Formula; Space group; Theory; Remark; Bulk modulus [GPa]; expt.
monoclinic Ni3Ti2; C2/m; DFT (PBEsol); -; 182; -
LaAlTe2; Pm; PET-OMat-S (machine-learned potential); -; 47; -
orthorhombic Ni2PtRu3W2; Fmmm; DFT (PBEsol); -; 313; -
tetragonal Ag2CuHf8Ni; I4/mmm; DFT (PBEsol); -; 131; -
zincblende gallium antimonide; F-43m; PET-OMAD-S (machine-learned potential); -; 48; bulk modulus 57 GPa
trigonal ordered Sn0.5Ge1.5C; P3m1; hybrid DFT (HSE06); -; 109; -
monoclinic AgInMgTe3; Cm; DFT (PBEsol); -; 41; -
monoclinic Fe5Ni; P2/m; DFT (PBEsol); doubtful; 215; -
monoclinic AgAuNi10; C2/m; EAM (force field); -; 143; -
Ta2VPd9; P-3m1; SevenNet-0 (machine-learned potential); -; 184; -
orthorhombic ordered Ba0.5Sr0.5IBr; Pmn2_1; DFT (PBEsol); -; 30; -
YPd2AgGa2; P-3m1; PET-OMat-S (machine-learned potential); -; 97; -
Pd3CuGa2; P4/mmm; HSE12s; doubtful: the cell is unstable against strain in DFT; 150; -
rhombohedral GaLa4Zn3; R-3m; DFT (PBEsol); -; 54; -
trigonal Cd2S2TeZn; P3m1; DFT (PBEsol); -; 54; -
RhCd2; P4/mmm; MACE-MPA-0 (machine-learned potential); -; 70; -
rhombohedral Mo3V4; R-3m; MACE-MPA-0 (machine-learned potential); -; 256; -
orthorhombic Au2Cu2In2PdPt; C222; DFT (r2SCAN); -; 153; -
BaSr3Li4Sb4; C2/m; PET-OMat-S (machine-learned potential); -; 31; -
orthorhombic As2BaMgSr; Cmc2_1; MACE-MPA-0 (machine-learned potential); -; 36; -
tetragonal Ni2RhTa; I-4m2; DFT (PBEsol); -; 257; -
monoclinic La2PdSn3; Cm; MACE-MPA-0 (machine-learned potential); -; 63; -
trigonal ordered Mg0.5Hg0.5Te; P3m1; PET-OMAD-S (machine-learned potential); -; 38; -
orthorhombic CoCuPt; Imm2; DFT (PBEsol); -; 224; -
trigonal ordered GeS0.5Se1.5; P-3m1; rVV10; -; 37; -
Zr6SeS3; Amm2; rVV10; -; 82; -
Pt2CuLi; Pmmm; hybrid DFT (HSE06); -; 143; -
trigonal Cu2InLaO4; P-3m1; DFT (PBEsol); -; 112; -
triclinic ordered BeZn1.5Cd0.5Te3; P1; DFT (r2SCAN); -; 51; -
monoclinic Pt5Rh; C2/m; DFT (PBEsol); -; 290; -
zincblende zinc selenide; -; AFQMC; -; 63; bulk modulus 60 GPa (zincblende)
rhombohedral Al2GaLuSe6; R3m; DFT (PBEsol); -; 31; -